Calculated properties

crystal, symmetry, case, theory, remark, result, experiment
KHSe3, P-1, "(1 0 0) slab, 18.9 Å film", DFT-HSE06, -, computed minimum direct band gap 1.923 eV, -
HgPH3, P21/m, -, TASK, -, computed minimum direct band gap 3.393 eV, -
Cs2GeF2Cl4, I4/mmm, "(1 0 0) slab, 14.0 Å film", DFT (LDA), -, computed minimum direct band gap 3.053 eV, -
MgC2, P42/mnm, "(110) surface, 8.3 Å film", DFT-HSE06, -, computed minimum direct band gap 3.989 eV, -
BaMgBiF, P4/nmm, -, DFT (LDA), -, computed minimum direct band gap 0.999 eV, "band gap 0.9 eV (LaOAgS-type (1111) tetragonal, powder, diffuse reflectance)"
scheelite-type RbO4I, -, "(0 0 1) slab, 9.7 Å film", HSEsol, -, computed minimum direct band gap 4.790 eV, -
NaAuSe2, P21/c, "(0 1 0) slab, 12.5 Å film", HISS, -, computed minimum direct band gap 0.971 eV, -
SnP2O6F2, P-3, -, HSEsol, -, computed minimum direct band gap 6.842 eV, -
Zr2Sn3S3Se7, Cm, "2D form, 2 layers", BEEF-vdW, doubtful: the gap is so narrow that the bands may be crossed or inverted, computed minimum direct band gap 0.601 eV, -
In2HfSiO7, Cm, -, DFT-r2SCAN, -, computed minimum direct band gap 3.356 eV, -
Li2CaBr4, C2/m, "(1 1 0) slab, 4.0 Å film", DFT-HSE06, -, computed minimum direct band gap 5.442 eV, -
AsSeCl, P63mc, "sheet, 2 layers", rVV10, -, computed minimum direct band gap 0.840 eV, -
Cu2ZnI4, I-42m, "(1 0 1) slab, 15.9 Å film", sX-LDA, -, computed minimum direct band gap 3.364 eV, "Cu2ZnI4 (I-42m): band gap 3.1 eV (film, optical absorption)"
TlSe-type KInS2, -, -, DFT-HSE06, -, computed minimum direct band gap 3.280 eV; m_h* (harmonic average over directions) 1.003 m_0, -
Ti3Pt2NiSi3, P3m1, -, DFT-PBEsol, -, computed minimum direct band gap 1.290 eV, -
Cs2HgSnTe4, I-42m, "(1 0 0) slab, 9.0 Å film", HISS, -, computed minimum direct band gap 2.288 eV, -
LaInPo2, Amm2, "(110) surface, 9.7 Å film", DFT-HSE06, -, computed minimum direct band gap 0.838 eV, -
Hg2Zn2S3Se, Cm, "(0 1 0) slab, 8.0 Å film", DFT-HSE06, -, computed minimum direct band gap 2.370 eV, -
strontium peroxide (SrO2), -, "(100)-oriented slab, about 10 Å thick, with S for the outermost O", DFT-r2SCAN, -, computed minimum direct band gap 2.205 eV, -
HfTeSe4, C2/m, "2D form, 3 layers", HSE06+D3, -, computed minimum direct band gap 1.242 eV; m_h* (harmonic average over directions) 0.208 m_0, -
Ga2NP, -, "(110)-oriented slab, about 9 Å thick (on the ordered crystal's own axes)", DFT-PBEsol, -, computed minimum direct band gap 1.530 eV, -
In2S3, R-3c, "(10-10) surface, 3.8 Å film", DFT-r2SCAN, -, computed minimum direct band gap 2.273 eV, "bulk In2S3 (β, I41/amd): smallest direct gap 2.03 eV (300 K, optical)"
pyrite-type zinc peroxide, -, "(1 1 0) slab, 6.9 Å film", DFT-HSE06, -, computed minimum direct band gap 3.411 eV, -
CsRbOsO4, I-4, -, DFT-r2SCAN, -, computed minimum direct band gap 1.892 eV, -